LDA+SOC run on AlB2-type chromium diboride (remark: doubtful: the run may have ended in a false, metastable or unconverged electronic or spin state) finished: electronic density of states near the Fermi level (within about 0.2 eV) = 1.156 states/eV per atom, mean Fermi speed = 2.735 10⁵ m/s, largest atomic spin magnetic moment = 0.000 μ_B [expt.: ordered moment = 0.5 μB (hexagonal C32 (AlB2-type), single crystal, for Cr, neutron scattering)]
r2SCAN run on Ni7PdPtFe3 (Pmmm, no. 47), sheared by +1.8% between the [010] and [001] axes finished: magnetization M = 1.3 Bohr magnetons per atom
r2SCAN+rVV10 run on PbSnSeTe (P4/nmm, no. 129), (001) plane strained biaxially by +1.5% finished: theoretical Eg = 0.2 eV
LDA run on ReTiSTe3 (P3m1, no. 156) finished: electronic density of states near the Fermi level (within about 0.2 eV) = 0.626 states/eV per atom